Computed values

Crystal & Symmetry & Method & Average volume per atom [Å³/atom] & expt. \\
\hline
Cs2AgSbCl6 double perovskite & Fm-3m & MS-B86bl & 32.9 & volume 30.32 Å³/atom (213 K, diffraction) \\